{"formula": "C", "case": "sheet, uniaxial strain of +1% in the sheet plane, transverse to the shortest primitive vector", "xc": "HSE", "remark": "doubtful", "electron work function [eV]": 4.3}
{"formula": "wurtzite GaN", "experimental value": "shear modulus 121 GPa (hexagonal, Voigt average of measured single-crystal stiffnesses), Young's modulus 294 GPa, C11 374 GPa (wurtzite), C12 145 GPa (single crystal, 300 K), C13 106 GPa (wurtzite, single crystal, bulk)", "xc": "GGA-PBE", "GH [GPa]": 103.7, "polycrystalline Young's modulus (Hill) [GPa]": 259.0, "second-order elastic constant C11 [GPa]": 323.4, "second-order elastic constant C12 [GPa]": 113.8, "second-order elastic constant C13 [GPa]": 80.24}
{"formula": "tetragonal HfO2", "case": "(110) biaxial strain, ε = -3%", "experimental value": "unstrained HfO2 (phase not stated): static permittivity 25 (298 K)", "xc": "GGA-PBE", "remark": "doubtful", "static dielectric constant": 48}
{"formula": "B2 ScRu", "sg": "Pm-3m", "case": "at 8 GPa", "experimental value": "ScRu (Pm-3m) at ambient pressure: volume 16.43 Å³/atom (diffraction)", "xc": "GGA-PBEsol", "cell volume per atom [Å3/atom]": 15}
{"formula": "ReAsBr", "sg": "P-6m2", "case": "using the RePBr cell parameters", "xc": "r²SCAN", "net magnetization [μB/atom]": 0.4}
{"formula": "VW4N5", "sg": "P-6m2", "case": "(0001) biaxial strain, ε = -1.5%", "xc": "GGA-PBE", "calculated VBM–CBM gap [eV]": 0.0}
{"formula": "In2GaSb3", "sg": "Cc", "case": "+1% biaxial strain in the (010) plane, other dimensions held", "xc": "r²SCAN", "avg. NN distance rNN [angstrom]": 2.732, "shortest Sb nearest-neighbour distance [angstrom]": 2.671, "d_max from Sb to its first coordination shell [angstrom]": 2.860}
{"formula": "Ga3Al2Sb2As3", "sg": "R3m", "xc": "MACE-MPA-0 (machine-learned potential)", "cell volume per atom [Å3/atom]": 26}
{"formula": "NiCo2SiGe", "sg": "P3m1", "case": "shear strain of +4.5% between the [11-20] and [0001] directions", "xc": "revTPSS", "DOS within ~0.2 eV of EF [states/eV per atom]": 0.754}
{"formula": "Sc4HfGeSi2O14", "sg": "Cm", "xc": "MACE-MPA-0 (machine-learned potential)", "formation energy from the elements [eV per atom]": -3.2}
{"formula": "brookite (TiO2)", "case": "(100) biaxial strain, ε = +3%", "experimental value": "unstrained TiO2 (rutile, P42/mnm): highest zone-centre phonon 826 cm⁻¹ (B2g, highest Raman-active mode)", "xc": "r²SCAN", "remark": "without LO-TO splitting", "maximum zone-center phonon frequency (no LO-TO splitting) [1/cm]": 819}
{"formula": "Mg2SnS4", "sg": "Pnma", "case": "+2.4% uniaxial strain along [010]", "xc": "LDA", "electron effective mass m* [m₀]": 0.23}